DFT results

Al2 Ga1 N1 P2 in P3m1
functional: PET-OMAD-S (machine-learned potential)
lowest zone-center optical phonon frequency (negative if imaginary): 78.73 1/cm

K4H2SeSI2 in Pm
functional: PBEsol
static dielectric constant ε<sub>0</sub>: 6

ordered Ta<sub>1.5</sub>Nb<sub>0.5</sub>Ni in Fmm2
functional: PET-OMat-S (machine-learned potential)
E<sub>f</sub>: -0.2 eV/atom

O1 Sc1 Y3 in Pm-3m
functional: HISS
volume: 24 Å³ per atom

Ag3In2 in P-3m1
functional: MACE-MPA-0 (machine-learned potential)
VRH shear modulus G: 13.00 GPa
Hill-averaged Young's modulus: 36.26 GPa
C11: 76.98 GPa
C12: 53.01 GPa
C13: 36.42 GPa
C33: 110.2 GPa

Cd1 Hf1 Zn4 in P6/mmm
functional: PET-OMAD-S (machine-learned potential)
C44: 19.86 GPa
ν<sub>H</sub>: 0.314
speed of sound (longitudinal, polycrystalline): 3.857 km/s
aggregate shear-wave velocity V<sub>S</sub>: 2.009 km/s
Debye temperature from elastic wave velocities: 264.1 K

ordered Mg<sub>0.5</sub>Hg<sub>0.5</sub>Te<sub>0.5</sub>Se<sub>0.5</sub> in Pmm2
functional: PBEsol
maximum zone-centre phonon frequency ω<sub>max</sub> of the modelled cell: 271.9 1/cm
mixing energy relative to MgHgTe<sub>2</sub> and MgHgSe<sub>2</sub> in the P-4m2 structure: 12.20 meV atom⁻¹

rock-salt TaC in Fm-3m, -1.5% biaxial strain in the (110) plane
functional: HSE06
lowest zone-center optical phonon frequency (negative if imaginary): 569.8 1/cm

w-BN
functional: QSGW
calculated minimum direct energy gap: 10.94 eV
experiment: BN (hexagonal (layered), P63/mmc): smallest direct gap 6.42 eV (film, 300 K, photocurrent excitation spectroscopy)

ordered Hg<sub>0.75</sub>Zn<sub>0.25</sub>Te in I-42m
functional: PBEsol
E<sub>f</sub>: -0.2 eV/atom

H1 K1 Rb2 Te1 in P4/mmm
functional: SevenNet-l3i5 (machine-learned potential)
remark: without LO-TO splitting
top zone-centre optical mode: 681 1/cm

Ga2Al3P2Sb3 in R3m, at 6 GPa
functional: r2SCAN
lowest zone-center optical phonon frequency (negative if imaginary): 35.81 1/cm

Au3 Ru1 in Pm-3m
functional: HSE06
E<sub>f</sub>: 0.6 eV/atom

ZnAl2SeTe3 in P1
functional: PBEsol
electron effective mass m*: 0.21 m_e

ordered In<sub>0.5</sub>Ga<sub>0.5</sub>AlO<sub>3</sub> in R3m
functional: HSE06
calculated minimum direct energy gap: 4.141 eV

Mo3 Ta1 Ti2 in Cmmm
functional: PBEsol
K<sub>0</sub>: 203 GPa